Calculated properties

| Formula | Space group | System | Theory | Remark | Result | lab value |
|---|---|---|---|---|---|---|
| Ca3 Mo1 O6 | R-3, No. 148 | sulfur replacing oxygen (site 1 of 2), 1/24 substitution | HSE06 | - | theoretical widest gap near the Fermi level 3.238 eV; theoretical gap between filled and empty levels 3.238 eV | - |
| Al3 Ga2 In2 P7 | P1, No. 1 | neutral phosphorus-on-indium antisite (site 1 of 2), 28-atom supercell | r²SCAN | - | theoretical widest gap near the Fermi level 0.505 eV; theoretical gap between filled and empty levels 0.439 eV | - |
| Ca1 Mg1 O8 S2 | P-3m1, No. 164 | copper replacing magnesium, 1/6 substitution | PBEsol | - | theoretical widest gap near the Fermi level 4.950 eV; theoretical gap between filled and empty levels 0.000 eV | - |
| Y2C3N6 | C2/m | As substituting for N (site 2 of 3), 16.7% As | HSE06 | - | theoretical widest gap near the Fermi level 2.111 eV; theoretical gap between filled and empty levels 2.111 eV | - |
| ordered In0.625Ga0.375Te0.25Se0.75 | P1, No. 1 | - | HSE06+D3(BJ) | - | theoretical widest gap near the Fermi level 1.240 eV; theoretical gap between filled and empty levels 1.240 eV | - |
| alpha-NiMoO4 | - | tungsten replacing molybdenum (site 1 of 2), 1/4 substitution | r²SCAN | - | theoretical widest gap near the Fermi level 2.294 eV; theoretical gap between filled and empty levels 2.294 eV | undoped NiMoO4 (C2/m): band gap = 2.0 eV |
| Cd2 Mg1 Se2 Te1 | P3m1, No. 156 | - | r²SCAN0 | - | theoretical widest gap near the Fermi level 2.169 eV; theoretical gap between filled and empty levels 2.169 eV | - |
| NaSrRhF6 | P312 | neutral O interstitial, 27-atom cell | HSE06 | - | theoretical widest gap near the Fermi level 1.649 eV; theoretical gap between filled and empty levels 1.649 eV; net spin moment of the cell 2 μB; largest spin moment on one atom 0.907 μB | - |
| Br4 Ga1 Na1 | Pnma, No. 62 | neutral sodium vacancy defect, 24-atom supercell | DD-RSH-CAM | doubtful: the run may have ended in a false, metastable or unconverged electronic or spin state | theoretical widest gap near the Fermi level 5.371 eV; theoretical gap between filled and empty levels 0.000 eV; largest spin moment on one atom 0.252 μB | - |
| ilmenite NiTiO3 | - | - | DD-r²SCANH | not the ground state | theoretical widest gap near the Fermi level 3.618 eV; theoretical gap between filled and empty levels 3.618 eV; largest spin moment on one atom 1.720 μB | ordered moment = 2.25 μB (for Ni) |
| Al5 As7 In2 | Cm, No. 8 | neutral indium-on-arsenic antisite (site 7 of 7), 42-atom supercell | r²SCAN | - | theoretical widest gap near the Fermi level 0.453 eV; theoretical gap between filled and empty levels 0.227 eV | - |
| As3 Ga7 N2 P2 | P1, No. 1 | neutral phosphorus-on-nitrogen antisite (site 1 of 2), 28-atom supercell | HSE06 | - | theoretical widest gap near the Fermi level 1.305 eV; theoretical gap between filled and empty levels 1.305 eV | - |
| Ca2 Ga2 O5 | Ima2, No. 46 | zinc replacing gallium (6-fold site), 1/8 substitution | HSE06 | - | theoretical widest gap near the Fermi level 3.037 eV; theoretical gap between filled and empty levels 0.423 eV; net spin moment of the cell 1 μB; largest spin moment on one atom 0.187 μB | - |
| Al4 As3 Ga2 Sb3 | Pm, No. 6 | neutral aluminum vacancy defect (site 3 of 4), 24-atom supercell | HSE06 | - | theoretical widest gap near the Fermi level 0.540 eV; theoretical gap between filled and empty levels 0.000 eV | - |
| C3 Hf1 Si2 | P3m1, No. 156 | - | DD-RSH-CAM | - | theoretical widest gap near the Fermi level 1.745 eV; theoretical gap between filled and empty levels 1.745 eV | - |
| Bi1 Mg1 O3 | R3, No. 146 | - | HSE06 | - | theoretical widest gap near the Fermi level 2.176 eV; theoretical gap between filled and empty levels 2.176 eV | - |
| Cs2AcLaS4 | P2/m | - | HSE06 | - | theoretical widest gap near the Fermi level 3.472 eV; theoretical gap between filled and empty levels 3.472 eV | - |
| CuBS2 | I-42d | Pt substituting for B, 1 in 8 | HSE12s | - | theoretical widest gap near the Fermi level 1.478 eV; theoretical gap between filled and empty levels 0.667 eV; net spin moment of the cell 1 μB; largest spin moment on one atom 0.355 μB | CuBS2 (I-42d): optical gap = 3.61 eV (at an unstated temperature, by diffuse reflectance, on a powder) |
| InGa3Se2S2 | P-3m1 | Ge substituting for Ga (next to 1 Ga and 3 Se), 1 in 18 | r²SCANh | doubtful | theoretical widest gap near the Fermi level 0.949 eV; net spin moment of the cell 1 μB | - |
| ordered HfS0.2Se1.8 | P3m1, No. 156 | - | DD-r²SCANH | - | theoretical widest gap near the Fermi level 1.341 eV; theoretical gap between filled and empty levels 1.341 eV | - |
| Cs4FeO3 | P-1 | neutral O vacancy (7-fold site), 32-atom cell | HSE06 | doubtful: the moment doesn't fit the electron count, so bands are partly filled on this k-mesh | theoretical widest gap near the Fermi level 1.391 eV; theoretical gap between filled and empty levels 0.000 eV; net spin moment of the cell 15 μB; largest spin moment on one atom 3.552 μB | - |
| Hg1 In4 P4 S1 | R3m, No. 160 | antimony replacing sulfur, 1/4 substitution | HSE06 | doubtful: a missing or small moment may come from starting with too little spin, or none | theoretical widest gap near the Fermi level 0.692 eV; net spin moment of the cell 0.000 μB; largest spin moment on one atom 0.000 μB | - |
| Ba2 Bi1 O6 Sc1 | Fm-3m, No. 225 | - | r²SCAN | - | theoretical widest gap near the Fermi level 2.379 eV; theoretical gap between filled and empty levels 2.379 eV | - |
| Sn3Si4Ge7 | Imm2 | - | GAM | - | theoretical widest gap near the Fermi level 0.267 eV; theoretical gap between filled and empty levels 0.267 eV | - |